Calculated properties

Q: What does vdW-DF-C09 give for AgCuSe (silver copper selenide) (P4/nmm) (+1.5% uniaxial deformation along [110], cell otherwise fixed) (remark: doubtful)?
A: The N(E) within ~0.2 eV of EF is 0.085 states/eV per atom.

Q: What does r²SCAN give for In2PSb (R3m) (-1.5% uniaxial strain along [0001])?
A: The N(E) within ~0.2 eV of EF is 0.023 states/eV per atom.

Q: What does PBE give for Pb2FeTaO6 (lead ferrotantalate) (Pmm2) (-2% isotropic strain within the (010) plane) (remark: not the ground state)?
A: The N(E) within ~0.2 eV of EF is 0.271 states/eV per atom, the near-EF spin polarization is -55.92 %, the largest atomic spin magnetic moment is 3.434 μB, the E_strain is 6.419 meV per atom and the average in-plane stress (tensile positive) is -4.002 GPa.
In experiments on unstrained Pb2FeTaO6 (alloy, R3m), the ordered moment is 3.08 μB (for Fe, 10 K, neutron powder diffraction).

Task: estimate the RPBE+D3 result for HAsSe3 (R-3).
Answer: N(E) within ~0.2 eV of EF 0.489 states/eV per atom

Q: What does PBEsol give for CuCoTi2 (P4/mmm) (-0.5% isotropic strain within the (100) plane)?
A: The N(E) within ~0.2 eV of EF is 1.284 states/eV per atom, the average vF is 2.437 10⁵ m/s, the near-EF spin polarization is -0.64 %, the E_strain is 0.214 meV per atom and the average in-plane stress (tensile positive) is -0.344 GPa.

Q: What does rVV10 give for ReVSTe3 (P3m1)?
A: The N(E) within ~0.2 eV of EF is 1.014 states/eV per atom.

Task: estimate the r²SCAN result for AlW (R-3m).
Answer: N(E) within ~0.2 eV of EF 0.506 states/eV per atom and average vF 6.195 10⁵ m/s

Q: What does PBEsol give for CrNbSi (P-62m)?
A: The N(E) within ~0.2 eV of EF is 0.531 states/eV per atom.

Q: What does PBEsol give for NiCoSi4 (P4/mmm)?
A: The N(E) within ~0.2 eV of EF is 0.197 states/eV per atom.

Task: estimate the r²SCAN result for Rb2Bi3 (Fmmm).
Answer: N(E) within ~0.2 eV of EF 0.139 states/eV per atom

Task: estimate the GFN1-xTB (tight binding) result for Si4C3Ge (Pmm2) (pressurized to 6 GPa).
Answer: N(E) within ~0.2 eV of EF 0.143 states/eV per atom

Task: estimate the r²SCAN result for HgSnSeTe (Pmm2) (-3% uniaxial strain parallel to [001]).
Answer: N(E) within ~0.2 eV of EF 0.188 states/eV per atom, average vF 7.238 10⁵ m/s, E_strain 1.638 meV per atom and uniaxial stress (+ tensile, − compressive) -0.656 GPa

Task: estimate the PBEsol result for CrWTaC (P-3m1) (+1.2% uniaxial strain parallel to [0001]).
Answer: N(E) within ~0.2 eV of EF 0.830 states/eV per atom

Q: What does PBE+D3(BJ) give for SnVSe4 (P2/m) (keeping the VSnS4 lattice)?
A: The N(E) within ~0.2 eV of EF is 0.493 states/eV per atom, the near-EF spin polarization is 44.36 % and the largest atomic spin magnetic moment is 0.840 μB.

Task: estimate the optB88-vdW result for gray tin (elemental tin).
Answer: N(E) within ~0.2 eV of EF 0.093 states/eV per atom

Q: What does optB88-vdW give for ordered Ta0.5Nb0.5C (P4/mmm) (+2% isotropic strain within the (110) plane)?
A: The N(E) within ~0.2 eV of EF is 0.347 states/eV per atom and the average vF is 8.348 10⁵ m/s.